* ZrTa (Cmmm): DFT (PBEsol) lattice constant a 3.369 Å, lattice constant b 4.728 Å, lattice constant c 4.880 Å, density 11.63 g/cm³, mean distance to the nearest neighbour 2.903 Å
* SbBP2 (P3m1), at 4.5 GPa: rev-vdW-DF2 lattice constant a 3.317 Å, lattice constant c 22.44 Å, density 4.532 g/cm³, mean distance to the nearest neighbour 2.196 Å, shortest distance from P to its first shell of neighbours 1.915 Å, longest distance from P to its first shell of neighbours 2.573 Å
* Co3Nb4O12F2 (R-3m): PBE+U lattice constant a 7.332 Å, lattice constant c 17.89 Å
* Ga6AlP2As5 (Cm), +1% uniaxial strain along [100]: DFT (PBE) lattice constant a 17.65 Å, lattice constant b 4.006 Å, lattice constant c 9.823 Å, density 4.559 g/cm³, mean distance to the nearest neighbour 2.438 Å, shortest distance from Al to its first shell of neighbours 2.394 Å
* ordered Ga1.5Al0.5NP (P3m1), -1% biaxial strain in the (11-20) plane: DFT (PBEsol) lattice constant a 3.483 Å, lattice constant c 11.54 Å, density 4.427 g/cm³, mean distance to the nearest neighbour 2.036 Å, shortest distance from P to its first shell of neighbours 2.245 Å, longest distance from P to its first shell of neighbours 2.330 Å
* Ca4Co6O13 (Fmm2): PBE+U lattice constant a 12.80 Å, lattice constant b 12.80 Å, lattice constant c 9.047 Å
* HfZrN2 (P-3m1): DFT (r2SCAN) lattice constant a 3.159 Å, lattice constant c 10.91 Å, density 10.48 g/cm³, mean distance to the nearest neighbour 2.270 Å
* LaAsTe (Pnma), +1.2% biaxial strain in the (001) plane: DFT (r2SCAN) lattice constant a 8.029 Å, lattice constant b 4.249 Å, lattice constant c 10.31 Å, density 6.446 g/cm³, mean distance to the nearest neighbour 3.022 Å, shortest distance from La to its first shell of neighbours 3.147 Å [observed: LaAsTe (Pnma): a = 7.835, b = 4.172, c = 10.299 Å (153 K, diffraction, on the paper's own axes)]
* Cd3In (R-3m): DFT (PBE) (remark: doubtful) lattice constant a 3.382 Å, lattice constant c 28.86 Å, mean distance to the nearest neighbour 3.072 Å
* ordered PbS0.25Se0.5Te0.25 (R3m), -1% biaxial strain in the (0001) plane: DFT (PBE) lattice constant a 4.375 Å, lattice constant c 43.76 Å, density 7.873 g/cm³, mean distance to the nearest neighbour 3.085 Å, shortest distance from Se to its first shell of neighbours 3.090 Å, longest distance from Se to its first shell of neighbours 3.112 Å
* Lu2YSc3O9 (P3m1), -3% biaxial strain in the (0001) plane: DFT (r2SCAN) lattice constant a 3.398 Å, lattice constant c 17.65 Å, density 6.752 g/cm³, mean distance to the nearest neighbour 2.137 Å, shortest distance from Y to its first shell of neighbours 2.117 Å, longest distance from Y to its first shell of neighbours 2.117 Å
* calcite-type NiCO3: DFT (r2SCAN) lattice constant a 4.597 Å, lattice constant c 14.62 Å, density 4.420 g/cm³, mean distance to the nearest neighbour 1.445 Å, shortest distance from O to its first shell of neighbours 1.290 Å, longest distance from O to its first shell of neighbours 1.290 Å [observed: a = 4.598, c = 14.723 Å (calcite type, 299 K, X-ray diffraction), density = 4.39 g/cm³ (298 K)]